DFT results

Measurements on SiC (F-43m) find a volume of 10.35 Å³/atom (diffraction). Within r²SCAN, 3C-SiC (space group F-43m) is found to have a cell volume per atom of 10.3 Å3/atom.
CoNi3Si8 (space group Pmmm) (-2% biaxial strain in the (001) plane) was studied in GGA-PBE, where its cell volume per atom equals 12.9 Å3/atom.
Within DFT-LDA, PtNi3Si4 (space group Pm) (at 2.5 GPa) is found to have a cell volume per atom of 12.2 Å3/atom.
Within r²SCAN+rVV10, Pt3IrAl4 (space group R3) (+2% uniaxial strain along [0001]) is found to have a cell volume per atom of 14.4 Å3/atom.
Tl2ClI (space group Amm2) was studied in r²SCAN+rVV10, where its cell volume per atom equals 34.5 Å3/atom.
Within GGA-PBEsol, CsTaS3 (space group P6_3mc) is found to have a cell volume per atom of 27.0 Å3/atom.
Experiment gives AgI (P6mm) a volume of 34.45 Å³/atom (diffraction). Within r²SCAN+D3(BJ), AgI-IV is found to have a cell volume per atom of 31.2 Å3/atom.
Measurements on unstrained TiN (Fm-3m) find a volume of 9.51 Å³/atom (diffraction). rock-salt TiN (space group Fm-3m) (+1.5% uniaxial strain along [111]) was studied in GFN1-xTB (tight binding), where its cell volume per atom equals 9.2 Å3/atom.